Computed values

Compound; Symmetry; System; experiment; Functional; Result
SnSiO4; Cmmm, #65; -1.5% biaxial strain in the (001) plane; -; HSE06; calculated smallest direct gap 4.293 eV
cubic lanthanum aluminium oxide; -; +0.75% biaxial strain in the (001) plane; unstrained LaAlO3 (Pm-3m): volume 11.11 Å³/atom (diffraction); BLYP+D4; volume 11.1 Å³ per atom
CaIn2; P6_3/mmc, #194; -; a = 4.9, c = 7.75 Å (CaIn2 type); r²SCAN; "lattice constant a 4.904 Å; lattice constant c 7.811 Å; density 5.507 g/cm³; mean distance to the nearest neighbour 3.035 Å; shortest distance from Ca to its first shell of neighbours 3.235 Å; longest distance from Ca to its first shell of neighbours 3.905 Å"
NaNbO2S; P4/mmm, #123; -; -; GGA-PBE; formation energy -1.99 eV per atom